When EuTiO₃ (europium(II) titanate) (I4/mcm, No. 140) (-1.2% biaxial strain in the (001) plane) is calculated with DFT (LDA), the largest spin moment on one atom is 6.440 μB, the energy relative to the unstrained cell is 3.522 meV/atom and the mean in-plane stress, positive in tension is -4.355 GPa.
We ran PET-MAD-S 1.6 (machine-learned potential) on cubic potassium hexabromostannate(IV) (Fm3̄m, No. 225) (-1.5% biaxial strain in the (110) plane) and found that its energy relative to the unstrained cell is 1.414 meV/atom and its mean in-plane stress, positive in tension is -0.471 GPa.
We ran PBE+U on Na3 O8 V2 Y1 (P3̄m1, No. 164) and found that its lattice constant a is 5.915 Å and its lattice constant c is 7.038 Å.
When Ga3 In1 P3 Sb1 (Pmm2, No. 25) is calculated with DFT (LDA), the volume is 22.7 Å³/atom.
We ran Stillinger-Weber (force field) on HgCdSe2 (P3m1) (at 1 GPa) (remark: without LO-TO splitting) and found that its highest zone-center phonon frequency is 253 cm-1.
Measurements on PbTe (Fm-3m) find a band gap of 0.29 eV (powder, diffuse reflectance). When altaite (lead monotelluride) is calculated with DFT (r2SCAN), the calculated band gap is 1.09 eV.
Measurements on HCrO2 (phase not stated) find an optical gap of 3.0 eV (n-type inner layer of passive film on Cr, pH 8.5 buffer, photocurrent spectroscopy). We ran DFT (r2SCAN) on bracewellite (HCrO₂) and found that its calculated band gap is 2.15 eV.
When Ag1 Ni1 (R3̄m, No. 166) is calculated with MACE-MPA-0 (machine-learned potential), the shear modulus (Hill average) is 48.37 GPa, the Young's modulus (Hill average) is 128.2 GPa, the elastic constant C11 is 215.3 GPa, the elastic constant C12 is 98.37 GPa, the elastic constant C13 is 69.53 GPa and the elastic constant C33 is 201.6 GPa.
Measurements on NiCO3 (R-3c) find an ordered moment of 1.9 μB (for Ni, at 4.5 K, by neutron diffraction, on a powder). We ran mBJ on calcite-type nickelous carbonate and found that its largest spin moment on one atom is 1.813 μB.
When TiNi (Pm-3m) is measured, the density is 6.45 g/cm³ (austenite, typical value for wire) and a = 3.013 Å (CsCl type (B2)). We ran DFT-PBEsol on B2 TiNi (Pm-3m) and found that its density is 6.753 g/cm³, its mean distance to the nearest neighbour is 2.572 Å, its lattice constant a is 2.970 Å and its mean distance from the Ti site to its 8 nearest neighbours is 2.572 Å.
When wurtzite AlN (P63mc) (-2.25% uniaxial strain along [11-20]) is calculated with DFT-PBEsol, the energy relative to the unstrained cell is 5.601 meV/atom and the uniaxial stress, positive in tension is -7.383 GPa.
When N3 Sc2 Y1 (I4/mmm, No. 139) is calculated with DFT-PBE, the shear modulus (Hill average) is 135.9 GPa, the Young's modulus (Hill average) is 324.8 GPa, the elastic constant C11 is 361.6 GPa, the elastic constant C12 is 76.47 GPa, the elastic constant C13 is 92.22 GPa and the elastic constant C33 is 351.6 GPa.
We ran SevenNet-0 (machine-learned potential) on Mg4 Na1 Sc1 (F4̄3m, No. 216) (-1.2% uniaxial strain along [111]) and found that its volume is 25.4 Å³/atom.
We ran rev-vdW-DF2 on Fe3SSe2 (P4/nmm) and found that its calculated band gap is 0.00 eV.
We ran rigid-ion Morse (force field) on t-zirconium(IV) oxide (-1.5% uniaxial strain along [110]) (remark: doubtful) and found that its energy relative to the unstrained cell is 5.043 meV/atom and its uniaxial stress, positive in tension is -9.835 GPa.
We ran MACE-MPA-0 (machine-learned potential) on C4 Hf1 Nb2 Ti1 (C2/m, No. 12) (-1.2% biaxial strain in the (001) plane) and found that its energy relative to the unstrained cell is 6.603 meV/atom and its mean in-plane stress, positive in tension is -7.874 GPa.
When Ni1 O9 Sr3 V2 (P3̄m1, No. 164) is calculated with PBE+U, the volume is 12.0 Å³/atom.
We ran PBE+D3(BJ) on beta-tin-type indium monoantimonide (I4̄m2, No. 119) (+1.6% biaxial strain in the (001) plane) and found that its density of states within about 0.2 eV of the Fermi level is 0.426 states/eV per atom, its mean Fermi velocity is 11.72 10⁵ m/s and its mean in-plane stress, positive in tension is 2.102 GPa.
Experiment gives unstrained HgTe (zincblende, F-43m) a hole mass of 0.4 m_e (300 K). When cinnabar-type mercury(II) telluride (+2% biaxial strain in the (0001) plane, other dimensions held) is calculated with DFT (r2SCAN), the hole mass (harmonic mean over directions) is 0.797 m_e, the energy relative to the unstrained cell is 1.908 meV/atom and the mean in-plane stress, positive in tension is 0.427 GPa.
In the lab, TaAl3 (I4/mmm) shows a volume of 15.75 Å³/atom (293 K, diffraction). We ran DFT-PBEsol on TaAl₃ (tantalum trialuminide) (P4/mmm, No. 123) and found that its volume is 16.4 Å³/atom.
When Mo3 Nb1 S4 Se4 (Pm, No. 6) is calculated with DFT (r2SCAN) (remark: doubtful: it includes the strain energy of another functional's geometry), the formation energy is -0.89 eV/atom.
When Cd1 Mn4 O8 Zn1 (F222, No. 22) (-1.5% biaxial strain in the (001) plane) is calculated with MACE-MPA-0 (machine-learned potential) (remark: doubtful), the volume is 12.0 Å³/atom.
When TaVS5 (I4mm) (on the lattice of TaNbS5) is calculated with DFT-PBEsol, the density of states within about 0.2 eV of the Fermi level is 0.638 states/eV per atom.
When Hf2 S1 Se1 Si2 (P4mm, No. 99) (+0.5% uniaxial strain along [001]) is calculated with MACE-MPA-0 (machine-learned potential) (remark: without LO-TO splitting), the highest zone-center phonon frequency is 292 cm-1.